Computed values

We ran PET-MAD-S 1.6 (machine-learned potential) on tetragonal Ba1 In6 Zr1 (P4/mmm) and found that its lowest ω_opt(Γ) (< 0 if imaginary) is 24.63 1/cm.

When monoclinic Ga1 N3 Sc1 Y1 (Cm) (under biaxial strain of +4.5% in the (001) plane, other dimensions fixed) is calculated with DFT (PBEsol), the E_strained − E_unstrained is 53.68 meV per atom and the mean in-plane normal stress in the tension-positive convention is 13.33 GPa.

When CoNi4Si10 (Immm) is calculated with DFT (PBE), the volume per atom is 13.3 Å^3/atom.

We ran r2SCAN meta-GGA on tetragonal SrZrO3 (I4/mcm) and found that its relative energy E_rel (reference: Pnma structure) is 9.39 meV per atom.

We ran DFT (PBEsol) on VN (P-62m) and found that its density is 5.958 g cm⁻³, its avg. NN distance r_NN is 1.915 Å, its cell length a is 4.861 Å, its unit cell dimension c is 2.654 Å and its mean first-shell distance at the V site is 1.983 Å. When VN (B1 rock-salt, Fm-3m) is measured, the density is 6.102 g/cm³ (calculated from X-ray lattice constant).

We ran DFT (PBE) on Na2H4NiSe2O10 (P-1) (-1% biaxial strain in the (100) plane) (remark: doubtful: the differences between the cells may be largely numerical noise or rounding) and found that its directionally averaged hole effective mass (harmonic mean) is 7.180 m0.

When Hf2N (P42/mnm) is calculated with rSCAN (remark: doubtful: it includes the strain energy of another functional's geometry), the enthalpy of formation is -1.43 eV per atom.

We ran DFT (PBEsol) on monoclinic Al1 As6 In6 P1 (Cm) (under biaxial strain of -1% in the (010) plane) (remark: doubtful: the gap is so narrow that the bands may be crossed or inverted) and found that its calculated minimum direct band gap is 0.059 eV.

When In1 P1 is calculated with DFT (PBE), the volume per atom is 26.4 Å^3/atom. In the lab, In1 P1 (F-43m) shows a volume of 25.27 Å³/atom (diffraction).

We ran SevenNet-0 (machine-learned potential) on monoclinic Ge6 S5 Se1 (P2/m) and found that its Hill-averaged shear modulus G_H is 19.94 GPa, its E_VRH is 51.50 GPa, its isotropic Poisson ratio (VRH) is 0.291, its speed of sound (longitudinal, polycrystalline) is 3.904 km s⁻¹, its speed of sound (shear waves, polycrystal) is 2.120 km s⁻¹ and its Debye temperature (elastic) is 255.0 K.

When monoclinic ordered Hf0.5Zr0.5S2 (C2/m) is calculated with rev-vdW-DF2, the volume per atom is 22.2 Å^3/atom.

We ran PBE+U on Ag2FeF5 (I41/amd) and found that its enthalpy of formation is -1.85 eV per atom.

We ran DFT (PBEsol) on monoclinic Ag2 La1 Na1 Zn2 (Cm) (ε_[010] = -1.6%, uniaxial) and found that its maximum first-shell La–neighbour separation r_max is 3.769 Å and its avg. transverse strain ε_T is 0.589 %.

We ran DFT (PBE) on hexagonal Ge2 Hf1 Li2 Sr1 (P-62m) (ε_[11-20] = -3.6%, uniaxial) and found that its avg. transverse strain ε_T is 0.753 %.

We ran DFT (PBEsol) on Ag2SiO3 (Pmmn) and found that its enthalpy of formation is -1.31 eV per atom.

We ran DFT (PBEsol) on monoclinic Ga2 In1 O6 Sc1 (Cm) (under biaxial strain of +1% in the (001) plane) and found that its cell length a is 12.91 Å, its cell length b is 3.250 Å, its unit cell dimension c is 6.007 Å, its density is 5.379 g cm⁻³, its avg. NN distance r_NN is 1.929 Å and its shortest O nearest-neighbour distance is 1.866 Å.

We ran rSCAN on orthorhombic Ge6 Ta2 W1 (C222) (ε_[100] = -1.5%, uniaxial) and found that its calculated band gap is 0.00 eV.

We ran r2SCAN+D3(BJ) on orthorhombic B5 Ga1 N3 P3 (Amm2) and found that its volume per atom is 14.8 Å^3/atom.

When monoclinic As2 Ga4 P3 Sb1 (Cm) (under biaxial strain of +1% in the (001) plane) is calculated with DFT (PBEsol), the maximum first-shell Ga–neighbour separation r_max is 2.489 Å and the out-of-plane strain ε_⊥ for the (001) orientation is -0.930 %.

We ran r2SCAN+D3(BJ) on I-AuBr (sheared by +3.6% between the [001] and [100] axes) and found that its calculated band gap is 2.12 eV.

We ran r2SCAN+rVV10 on monoclinic ordered W0.25Mo0.75O3 (Pm) (under biaxial strain of -1.2% in the (001) plane) and found that its volume per atom is 12.2 Å^3/atom.

When In1 N1 is calculated with PBE0, the calculated minimum direct band gap is 1.346 eV. Measurements on it find a band gap of 0.68 eV (300 K, direct).

When monoclinic Ge1 N4 Si2 (Pm) (ε_[001] = -1%, uniaxial) is calculated with DFT (PBE), the directionally averaged hole effective mass (harmonic mean) is 1.186 m0, the E_strained − E_unstrained is 0.996 meV per atom and the uniaxial stress (tension positive) is -2.533 GPa.

When cubic ordered Ba0.75Sr0.25O (Pm-3m) (ε_[001] = +4.5%, uniaxial) is calculated with HSE06@PBE, the calculated band gap is 3.54 eV.